Crystal & Symmetry & Case & Method & Remark & Result & measured \\
\hline
scandium indium nitride ScInN2 & #123 & +0.5% axial strain in the [110] direction & LDA & without LO-TO splitting & maximum zone-center phonon frequency (no LO-TO splitting) 529 1/cm & - \\
yttrium aluminum nitride YAl2N3 & #156 & - & r2SCANh & - & computed Eg^dir 3.782 eV & - \\
B2 HfCo & #221 & - & PBE & - & theoretical density 12.39 g/cc; mean distance to the closest neighbouring atom 2.745 Å; a-axis lattice constant 3.169 Å; mean distance d_avg of the 8 nearest atoms from the Hf site 2.745 Å & a = 3.165 Å (primitive cubic, powder, mechanically alloyed) \\
lanthanum cadmium chromium oxide LaCdCr3O7 & #35 & - & PBE+U & - & E_form -2.2 eV per atom & - \\
Lu-Au-Cd compound Lu6AuCd & #200 & - & LAK & doubtful: it includes the strain energy of another functional's geometry & E_form -0.1 eV per atom & - \\
barium calcium tin oxide BaCaSn2O6 & #123 & - & r²SCAN & - & computed Eg^dir 2.833 eV & - \\
Nb2Zr4CN5 & #164 & - & MACE-MPA-0 (machine-learned potential) & - & lowest Γ-point phonon frequency excluding acoustic modes (imaginary reported as negative) 82.54 1/cm & - \\
barium silver vanadium fluoride BaAgVF6 & #163 & - & PBE+U & - & total magnetic moment per atom 0.2 μB per atom & - \\
GaCaGeH & #156 & (0001) biaxial strain, ε = -1% & PBE & - & mean atomic volume 18 Å^3/atom & unstrained GaCaGeH (P3m1): volume = 17.90 Å³/atom (diffraction) \\
GeSiO4 & #65 & +3% [001]/[010] shear strain & LDA & without LO-TO splitting & maximum zone-center phonon frequency (no LO-TO splitting) 895 1/cm & - \\
Cd2AsBr & #166 & at the lattice parameters of Cd2AsI & PBE & - & mean distance to the closest neighbouring atom 2.937 Å; mean distance d_avg of the 6 nearest atoms from the Br site 3.277 Å & - \\
mercury(II) sulfide & #186 & - & SevenNet-l3i5 (machine-learned potential) & - & mean atomic volume 27 Å^3/atom & HgS (F-43m): volume = 25.05 Å³/atom (diffraction) \\